Simulation summary

| Formula | Space group | System | Functional | Remark | Result | expt. |
|---|---|---|---|---|---|---|
| Hf5Os4Co | P4/mmm | -1.5% biaxial strain in the (001) plane | hybrid DFT (HSE06) | doubtful | density of electronic states g(E) within roughly 0.2 eV on either side of the Fermi level 0.214 states/eV per atom | - |
| Sn3S | Pmm2, #25 | - | DFT-LDA | doubtful: the k-mesh, or the interpolation on it, may be too coarse | density of electronic states g(E) within roughly 0.2 eV on either side of the Fermi level 0.400 states/eV per atom; average electron speed at the Fermi level 7.236 10⁵ m/s | - |
| Pd7PbAs2 | I4/mmm, #139 | - | PET-OMat-S (machine-learned potential) | - | G_H 30.71 GPa; E_VRH 85.24 GPa; Hill-averaged Poisson ratio 0.388; aggregate compressional wave velocity V_P 3.975 km s⁻¹; transverse elastic wave velocity in the polycrystal 1.702 km s⁻¹; Debye temperature from elastic constants 221.6 K | - |
| Heusler Co2MnGa | Fm-3m | -1.6% uniaxial strain along [110] | MACE-MPA-0 (machine-learned potential) | - | energy relative to the unstrained structure 2.269 meV/atom; uniaxial tensile stress (negative in compression) -3.762 GPa | - |
| Tl2O | R-3m, #166 | - | vdW-DF-cx | - | calculated minimum direct energy gap 0.527 eV | - |
| LaGe | P63/mmc, #194 | starting model isostructural with NiAs | DFT (r2SCAN) | - | cell volume per atom 31 Å³/atom | LaGe (Cmcm): volume 26.46 Å³/atom (diffraction) |
| Ca2Co3Cd | R-3m, #166 | uud state | hybrid DFT (HSE06) | - | net spin moment 0.1 μ_B/atom | - |
| LaLuCu2O5 | Cm, #8 | - | DFT (r2SCAN) | - | shortest Lu nearest-neighbour distance 2.216 Å; longest Lu–X distance (X = first-shell neighbor) 2.625 Å | - |
| MnGeO3 ilmenite | - | - | r²SCAN+rVV10 | - | net spin moment 0.0 μ_B/atom | - |
| NpCl3 | P63/m, #176 | - | hybrid DFT (HSE06) | - | net spin moment 1.0 μ_B/atom | - |
| ZrSn3Te8 | Cm, #8 | - | rev-vdW-DF2 | - | cell volume per atom 32 Å³/atom | - |
| kesterite Cu2ZnSnSe4 | I-4 | -1% uniaxial strain along [100] | DFT (r2SCAN) | - | lattice constant c 11.43 Å; ρ 5.644 g/cm³; mean nearest-neighbor separation 2.439 Å; shortest Zn nearest-neighbour distance 2.461 Å; longest Zn–X distance (X = first-shell neighbor) 2.462 Å; avg. transverse strain ε_T 0.385 % | Cu2ZnSnSe4 (tetragonal, I-4): density 5.671 g/cm³ (single crystal, grown by Bridgman method, X-ray density); unstrained Cu2ZnSnSe4 (tetragonal, I-4): a = 5.693, c = 11.33 Å |
| ordered Cs0.5Rb0.5LaO2 | P-6m2, #187 | - | HSE06+BSE | - | reflectance at 589 nm 11.95 %; index of refraction at 589 nm 2.057 | - |
| Pt3Au3NiSn | Amm2, #38 | at the lattice parameters of Pd3Pt3NiSn | DFT (r2SCAN) | - | density of electronic states g(E) within roughly 0.2 eV on either side of the Fermi level 0.570 states/eV per atom; spin polarisation in the vicinity of the Fermi level -57.43 %; maximum local spin moment 0.657 μB | - |
| MgAl2HfO6 | P-3m1, #164 | - | r²SCAN+D3(BJ) | - | formation enthalpy -3.3 eV/atom | - |
| PtB | Cmcm, #63 | at the lattice parameters of NiB | DFT (r2SCAN) | - | density of electronic states g(E) within roughly 0.2 eV on either side of the Fermi level 0.164 states/eV per atom; average electron speed at the Fermi level 9.317 10⁵ m/s | - |